First-principles data

Within r²SCAN, Hf3GeO8 (Immm) is found to have a lowest optical phonon at the zone centre (negative if imaginary) of 57.51 cm⁻¹, a mean electronic relative permittivity of 4.386 and a long-wavelength refractive index (mean over directions) of 2.094.
Within HSE, PdSeO4 (palladium selenate) (C2/c) (+1.2% [100] uniaxial strain) is found to have a calculated band gap of 3.3 eV.
HfGeO4 (I41/a) was studied in r²SCAN+SOC, where its calculated band gap equals 5.0 eV.
AlAsGa3Sb3 (P3m1) was studied in r²SCAN+SOC, where its volume equals 27 Å³/atom.
LiI (lithium iodide) (P-3m1) was studied in DD-r²SCANH, where its calculated band gap equals 6.7 eV. Experiment gives LiI (rock salt, Fm-3m) a band gap of 6.1 eV (mostly low-temperature values).
Within rVV10, Ni4TeS3 (Pm) is found to have a volume of 18 Å³/atom.
Au2CuNb3Zn6 (Cmmm) was studied in MACE-MPA-0 (machine-learned potential), where its shear modulus (Hill average) equals 47.79 GPa, its Young's modulus (Hill average) equals 128.2 GPa, its highest zone-centre vibration of the computed cell equals 209.5 cm⁻¹, its energy of mixing from NbCuZn2 and NbAuZn2 in the P4/mmm structure equals -10.30 meV/atom, its Poisson's ratio (Hill average) equals 0.342 and its longitudinal speed of sound in a polycrystal equals 4.454 km/s.
Within r²SCAN, GeN2Ti3 (P63/mmc) is found to have a resistivity from phonons at 300 K (in the basal plane) of 40.67 μΩ cm, a resistivity from phonons at 300 K (along c) of 48.17 μΩ cm, an electron-phonon coupling constant λ of 0.535 and an electrons' mean free path at 300 K of 3.733 nm.
wurtzite zinc selenide was studied in DFT-LDA, where its volume equals 22 Å³/atom. In the lab, it shows a volume of 22.39 Å³/atom (diffraction).
HfWB2 (Amm2) was studied in PET-OMAD-S (machine-learned potential), where its lowest optical phonon at the zone centre (negative if imaginary) equals 153.4 cm⁻¹.
Within HSE12s, TaTiW2 (Pm) is found to have a density of states within about 0.2 eV of the Fermi level of 0.741 states/eV per atom and a mean Fermi velocity of 4.731 10⁵ m/s.
Within PET-OMat-S (machine-learned potential), C3GeSi2 (Cm) ((001)-plane biaxial strain: -1%) is found to have a volume of 11 Å³/atom.
Within r²SCAN, Ga2Se6Zn3 (R3) (+2% [0001] uniaxial strain) is found to have a static permittivity of 10.
Within SevenNet-l3i5 (machine-learned potential), BaAg2Sn2 (I4/mmm) is found to have a lowest optical phonon at the zone centre (negative if imaginary) of -36.16 cm⁻¹.
Within GGA-PBEsol, Al2SiS (I-42d) is found to have an energy of formation of -0.3 eV/atom.
Ni2Si2Ti (P4/mbm) (in the MoNi2Si2 lattice) was studied in r²SCAN (remark: doubtful), where its largest spin moment on one atom equals 0.163 μB.